ordered MnTe0.75Se0.25 (R-3m, rhombohedral), +1.5% strain applied along the [0001] axis by GGA-PBEsol → lattice constant a 7.854 Å, lattice constant c 9.789 Å, density 6.491 g/cm³, mean distance to the nearest neighbour 2.793 Å, shortest distance from Te to its first shell of neighbours 2.793 Å, longest distance from Te to its first shell of neighbours 2.793 Å
Pb3Se2SnTe2 (Pm, monoclinic) by r2SCAN meta-GGA → lattice constant a 4.600 Å, lattice constant b 4.461 Å, lattice constant c 12.70 Å, density 7.353 g/cm³, mean distance to the nearest neighbour 2.997 Å, β of the conventional cell 91.71 °
Pt3In2 (P63/mmc), -1.5% uniaxial strain along [0001] by GGA-PBEsol → lattice constant a 5.598 Å, lattice constant c 13.52 Å, density 14.75 g/cm³, mean distance to the nearest neighbour 2.731 Å, shortest distance from In to its first shell of neighbours 2.713 Å, longest distance from In to its first shell of neighbours 2.881 Å [lab value: unstrained Pt3In2 (hexagonal Pt3Tl2 type, P63/mmc): a = 5.576, c = 13.692 Å (300 K, x-ray powder diffraction)]
Rb2MnTe2 (Ibam) by GGA-PBEsol → lattice constant a 7.545 Å, lattice constant b 14.53 Å, lattice constant c 6.988 Å, density 4.171 g/cm³, mean distance to the nearest neighbour 3.094 Å, shortest distance from Mn to its first shell of neighbours 2.719 Å [lab value: a = 7.667, b = 14.571, c = 6.996 Å (diffraction, on the paper's own axes)]
CdHg3SeTe4Zn (Cm, monoclinic) by GGA-PBE → lattice constant a 23.75 Å, lattice constant b 4.573 Å, lattice constant c 6.479 Å, density 6.712 g/cm³, mean distance to the nearest neighbour 2.735 Å, β of the conventional cell 105.8 °
AlCNbTi (P-6m2, hexagonal) by GGA-PBEsol → lattice constant a 3.051 Å, lattice constant c 13.80 Å, density 5.369 g/cm³, mean distance to the nearest neighbour 2.304 Å
ordered Sn0.25Ge0.75Se (Pm, monoclinic) by rev-vdW-DF2 → lattice constant a 4.415 Å, lattice constant b 3.964 Å, lattice constant c 11.22 Å, density 5.520 g/cm³, mean distance to the nearest neighbour 2.615 Å, β of the conventional cell 90.45 °
As2Mn2P2Sr3 (C2/c, monoclinic) by GGA-PBE → lattice constant a 12.47 Å, lattice constant b 10.16 Å, lattice constant c 7.290 Å, β of the conventional cell 100.1 °
W4S5Te3 (P3m1) by PBE+D3(BJ) → lattice constant a 3.273 Å, lattice constant c 25.50 Å, density 8.971 g/cm³, mean distance to the nearest neighbour 2.520 Å, shortest distance from S to its first shell of neighbours 2.416 Å, longest distance from S to its first shell of neighbours 2.435 Å
Se5Te (C2, monoclinic), (001) biaxial strain, ε = +1.2% by PBE+D3(BJ) → lattice constant a 14.31 Å, lattice constant b 8.277 Å, lattice constant c 5.241 Å, density 5.589 g/cm³, mean distance to the nearest neighbour 2.483 Å, shortest distance from Te to its first shell of neighbours 2.615 Å
CdGeO3 (R-3c), -2% biaxial strain in the (0001) plane by GGA-PBEsol → lattice constant a 5.173 Å, lattice constant c 13.12 Å, density 7.637 g/cm³, mean distance to the nearest neighbour 1.951 Å, shortest distance from O to its first shell of neighbours 1.900 Å, longest distance from O to its first shell of neighbours 1.900 Å [lab value: unstrained CdGeO3 (diopside type, C2/c): density = 5.7 g/cm³ (direct density measurement)]
HfNbO8V2 (P2, monoclinic), FM by GGA-PBE → lattice constant a 5.510 Å, lattice constant b 5.503 Å, lattice constant c 5.652 Å, density 5.548 g/cm³, mean distance to the nearest neighbour 1.968 Å, β of the conventional cell 118.9 °
SnGeO4 (Cmmm), -1% biaxial strain in the (001) plane by GGA-PBE → lattice constant a 6.462 Å, lattice constant b 6.579 Å, lattice constant c 3.108 Å, density 6.418 g/cm³, mean distance to the nearest neighbour 1.942 Å, shortest distance from O to its first shell of neighbours 1.889 Å
As2Fe2LiZn (Pmma, orthorhombic), (001) biaxial strain, ε = -1% by GGA-PBEsol → lattice constant a 5.379 Å, lattice constant b 5.378 Å, lattice constant c 5.714 Å, density 6.708 g/cm³, mean distance to the nearest neighbour 2.398 Å, shortest distance from As to its first shell of neighbours 2.325 Å
β-CuGaO2, (100) biaxial strain, ε = -1% by GGA-PBEsol → lattice constant a 5.406 Å, lattice constant b 6.381 Å, lattice constant c 5.369 Å, density 5.927 g/cm³, mean distance to the nearest neighbour 1.873 Å, shortest distance from O to its first shell of neighbours 1.851 Å [lab value: CuGaO2 (Pna21): a = 5.46, b = 6.61, c = 5.274 Å (293 K, diffraction, on the paper's own axes); unstrained CuGaO2 (R-3m): density = 6.034 g/cm³ (X-ray)]
Cs2LiO4V (Cmc21, orthorhombic), (001) biaxial strain, ε = +2% by GGA-PBEsol → lattice constant a 6.119 Å, lattice constant b 12.37 Å, lattice constant c 8.053 Å, density 4.226 g/cm³, mean distance to the nearest neighbour 2.075 Å, shortest distance from Li to its first shell of neighbours 1.924 Å [lab value: Cs2LiO4V (Cmc21): a = 6.105, b = 12.226, c = 8.155 Å (diffraction, on the paper's own axes)]
O5SeSn (Pnma, orthorhombic) by GGA-PBE → lattice constant a 12.02 Å, lattice constant b 5.609 Å, lattice constant c 7.046 Å, density 3.884 g/cm³, mean distance to the nearest neighbour 1.734 Å
ClIn2Sb (R-3m, rhombohedral), P = 2 GPa by GGA-PBEsol → lattice constant a 4.373 Å, lattice constant c 19.48 Å, density 5.973 g/cm³, mean distance to the nearest neighbour 2.972 Å, shortest distance from Sb to its first shell of neighbours 2.941 Å, longest distance from Sb to its first shell of neighbours 2.941 Å
Al3NiW (I4mm, tetragonal), P = 5 GPa by GGA-PBE → lattice constant a 3.096 Å, lattice constant c 14.36 Å, density 7.802 g/cm³, mean distance to the nearest neighbour 2.574 Å, shortest distance from Ni to its first shell of neighbours 2.501 Å, longest distance from Ni to its first shell of neighbours 3.096 Å
AlAs6Ga5 (R3, rhombohedral), (0001) biaxial strain, ε = +2.4% by GGA-PBE → lattice constant a 7.205 Å, lattice constant c 19.90 Å, density 4.594 g/cm³, mean distance to the nearest neighbour 2.510 Å, shortest distance from Al to its first shell of neighbours 2.500 Å, longest distance from Al to its first shell of neighbours 2.522 Å
CsMnO2Rb (P212121, orthorhombic) by PBE+U → lattice constant a 5.659 Å, lattice constant b 7.506 Å, lattice constant c 13.46 Å
Pd2RuSi8Ti (P2/m, monoclinic), P = 4 GPa by r2SCAN meta-GGA → lattice constant a 6.356 Å, lattice constant b 3.796 Å, lattice constant c 7.852 Å, density 5.322 g/cm³, mean distance to the nearest neighbour 2.465 Å, mean distance from the Pd site to its 8 nearest neighbours 2.498 Å
Al2PAs (P3m1), +1% biaxial strain in the (0001) plane by GGA-PBE → lattice constant a 4.003 Å, lattice constant c 6.484 Å, density 2.950 g/cm³, mean distance to the nearest neighbour 2.421 Å, shortest distance from As to its first shell of neighbours 2.465 Å, longest distance from As to its first shell of neighbours 2.488 Å
PbSiGe2 (P3m1), -1.6% biaxial strain in the (0001) plane by GGA-PBE → lattice constant a 4.152 Å, lattice constant c 21.45 Å, density 5.920 g/cm³, mean distance to the nearest neighbour 2.544 Å, shortest distance from Ge to its first shell of neighbours 2.414 Å, longest distance from Ge to its first shell of neighbours 2.796 Å
Li2O7W2 (P-1, triclinic), (001) biaxial strain, ε = -2% by r2SCAN meta-GGA → lattice constant a 4.972 Å, lattice constant b 6.903 Å, lattice constant c 8.494 Å, density 6.120 g/cm³, mean distance to the nearest neighbour 1.827 Å, shortest distance from O to its first shell of neighbours 1.735 Å [lab value: Li2O7W2 (P-1): a = 5.056, b = 7.05, c = 8.29 Å (single crystal, single-crystal X-ray diffraction, on the paper's own axes)]
AlBNSb (Cm), -1.5% uniaxial strain along [010] by r2SCAN meta-GGA → lattice constant a 16.81 Å, lattice constant b 3.073 Å, lattice constant c 4.879 Å, density 4.594 g/cm³, mean distance to the nearest neighbour 1.863 Å, shortest distance from Sb to its first shell of neighbours 2.235 Å
Cs4I3PSn (P-6m2, hexagonal) by GGA-PBE → lattice constant a 11.10 Å, lattice constant c 4.943 Å, density 3.341 g/cm³, mean distance to the nearest neighbour 3.494 Å
SSe2TeZn4 (P3m1, trigonal), (0001) biaxial strain, ε = -2% by r2SCAN meta-GGA → lattice constant a 3.956 Å, lattice constant c 40.18 Å, density 5.299 g/cm³, mean distance to the nearest neighbour 2.418 Å, shortest distance from Te to its first shell of neighbours 2.542 Å, longest distance from Te to its first shell of neighbours 2.630 Å
ordered Mo0.5W0.5Te2 (C2/m, monoclinic), +1.2% strain applied along the [010] axis by rev-vdW-DF2 → lattice constant a 28.75 Å, lattice constant b 3.578 Å, lattice constant c 6.110 Å, density 8.546 g/cm³, mean distance to the nearest neighbour 2.731 Å, shortest distance from W to its first shell of neighbours 2.731 Å
orthorhombic tridymite (O2Si) (C2221, orthorhombic) by GGA-PBE → lattice constant a 5.046 Å, lattice constant b 8.923 Å, lattice constant c 8.381 Å, density 2.115 g/cm³, mean distance to the nearest neighbour 1.620 Å, shortest distance from Si to another atom 1.616 Å [lab value: a = 5.034, b = 8.755, c = 8.212 Å (diffraction, on the paper's own axes), density = 2.26 g/cm³ (α-tridymite)]
ordered Sn0.5Ge0.5O (P4/nmm, tetragonal), (001) biaxial strain, ε = +1.5% by r2SCAN+rVV10 → lattice constant a 3.737 Å, lattice constant c 8.997 Å, density 5.904 g/cm³, mean distance to the nearest neighbour 2.154 Å, shortest distance from Sn to its first shell of neighbours 2.208 Å, longest distance from Sn to its first shell of neighbours 2.208 Å
MoN2V (P-3m1, trigonal), +1% strain applied along the [0001] axis by r2SCAN meta-GGA → lattice constant a 2.798 Å, lattice constant c 5.523 Å, density 7.755 g/cm³, mean distance to the nearest neighbour 2.096 Å, shortest distance from V to its first shell of neighbours 2.066 Å, longest distance from V to its first shell of neighbours 2.066 Å